We ran LAK on CdInAlO4 (R3m) (+1.5% equibiaxial strain in (0001)) and found that its theoretical smallest direct gap is 1.782 eV.

When Y3Si6N11 (P4bm) is calculated with r2SCANh, the theoretical smallest direct gap is 4.303 eV.

We ran HSE06@PBE on AgBiNCl (R3m) (at 2 GPa) and found that its theoretical smallest direct gap is 2.157 eV.

When Ge2NI (Pmn21) is calculated with GW (G0W0 from PBE), the theoretical smallest direct gap is 1.336 eV.

We ran HSE06@PBE on Mg6CdZnSe8 (Cmmm) (+0.5% equibiaxial strain in (100)) and found that its theoretical smallest direct gap is 1.059 eV.

When Sc5YN6 (C2/m) is calculated with DFT (r2SCAN), the theoretical smallest direct gap is 0.691 eV.

We ran DFT (r2SCAN) on Cd6Se5Te (Cm) (+0.75% equibiaxial strain in (010)) and found that its theoretical smallest direct gap is 0.749 eV.

When Ge3Sn (P-3m1) is calculated with PBE0 (remark: doubtful: the step to a band edge, which was taken from another method's bands, may not hold here), the theoretical smallest direct gap is 0.493 eV.

When wurtzite GaN (P63mc) (+1% equibiaxial strain in (0001)) is calculated with rSCAN, the theoretical smallest direct gap is 2.189 eV. Measurements on unstrained GaN (P63mc) find a band gap of 3.4 eV (bulk).

We ran DFT (r2SCAN) on Na3YCl6 (Fm-3m) and found that its theoretical smallest direct gap is 4.668 eV.

We ran DFT (PBE) on SiGe (R3m) and found that its theoretical smallest direct gap is 0.749 eV.

When 2H-SnS2 (P-3m1) (sheared by +3.6% between the [1-100] and [0001] axes) is calculated with PBE0, the theoretical smallest direct gap is 3.401 eV. As measured, unstrained SnS2 (CdI2 type (C6), P-3m1) has a smallest direct gap of 2.88 eV (direct transition, optical absorption).

We ran DFT (PBEsol) on Pb2ZrTiO6 (P4mm) and found that its theoretical smallest direct gap is 2.780 eV.

We ran DFT (PBE) on Cu3In2AlO6 (C2/m) and found that its theoretical smallest direct gap is 1.158 eV.

We ran DFT (r2SCAN) on ScAl2GaO6 (R3) and found that its theoretical smallest direct gap is 5.263 eV.

We ran HSE06@PBE on h-BN (P63/mmc) (-3% uniaxial strain along [1-100], other dimensions held) and found that its theoretical smallest direct gap is 4.975 eV. As measured, BN (hexagonal (layered), P63/mmc) has a smallest direct gap of 6.42 eV (film, 300 K, photocurrent excitation spectroscopy).